Calculated properties

Li5H4F (space group R-3m); GGA-PBEsol; lowest zone-centre optic mode frequency (negative when imaginary): 140.5 cm^-1
RbMg4SbBi2 (space group P4/mmm); r²SCAN+D3(BJ)-ATM; lowest zone-centre optic mode frequency (negative when imaginary): 44.95 cm^-1
Ti7Cr (space group Cmmm); HSE; lowest zone-centre optic mode frequency (negative when imaginary): -35.61 cm^-1
Zn2CdHgS3Se (space group Amm2), (100) biaxial strain, ε_∥ = +2.25%, ε_⊥ = 0; HSE; lowest zone-centre optic mode frequency (negative when imaginary): 33.44 cm^-1
chalcostibite CuSbS2; GGA-PBEsol; lowest zone-centre optic mode frequency (negative when imaginary): 30.82 cm^-1; lattice thermal conductivity (κ_xx + κ_yy + κ_zz)/3 at room temperature: 3.180 W m-1 K-1; κ_l,avg (300 K, no isotope scattering): 3.192 W m-1 K-1 [lab value: thermal conductivity 1.5 W/(m K) (300 K)]
Sr2PtAu (space group Amm2); PET-OMat-S (machine-learned potential); lowest zone-centre optic mode frequency (negative when imaginary): 59.82 cm^-1
In5P4Sb (space group Cm), +3% uniaxial strain along [100]; PET-OMAD-S+D3(BJ) (machine-learned potential); lowest zone-centre optic mode frequency (negative when imaginary): 39.46 cm^-1
SrCaSb (space group I4/mmm), external pressure of 4 GPa; r²SCAN; lowest zone-centre optic mode frequency (negative when imaginary): 69.16 cm^-1
V5Pt (space group Cmmm); MACE-MPA-0 (machine-learned potential); lowest zone-centre optic mode frequency (negative when imaginary): 136.4 cm^-1
Ta2Nb2AsP3 (space group Pmm2); r²SCAN; lowest zone-centre optic mode frequency (negative when imaginary): 79.11 cm^-1
Ag2Cu3Ge (space group R-3m); GGA-PBEsol; lowest zone-centre optic mode frequency (negative when imaginary): 65.09 cm^-1; ab-plane electron-phonon resistivity at room temperature: 13.87 μΩ·cm; phonon-limited resistivity along the c axis at room temperature: 8.951 μΩ·cm; e-ph coupling constant: 0.403; conduction-electron mean free path at room temperature: 9.726 nm
Mg2CdZnTe4 (space group P-42m); GGA-PBEsol; lowest zone-centre optic mode frequency (negative when imaginary): 40.09 cm^-1; orientationally averaged electronic relative permittivity ε_r,∞: 7.067; n_avg (long-wavelength limit, mean over directions): 2.658; refractive index difference n_e − n_o: -0.032
ordered Pd2Ge0.5Si0.5 (space group P4mm); GGA-PBEsol; lowest zone-centre optic mode frequency (negative when imaginary): 72.79 cm^-1; ab-plane electron-phonon resistivity at room temperature: 23.65 μΩ·cm; phonon-limited resistivity along the c axis at room temperature: 29.07 μΩ·cm; e-ph coupling constant: 0.219; conduction-electron mean free path at room temperature: 14.44 nm
HfZr2Pt3Zn3 (space group Amm2); GGA-PBEsol; lowest zone-centre optic mode frequency (negative when imaginary): 89.06 cm^-1
Sc2Co (space group I4/mcm); r²SCAN; lowest zone-centre optic mode frequency (negative when imaginary): 102.9 cm^-1
SrCa2LaNi (space group P4/mmm); HSE; lowest zone-centre optic mode frequency (negative when imaginary): 57.78 cm^-1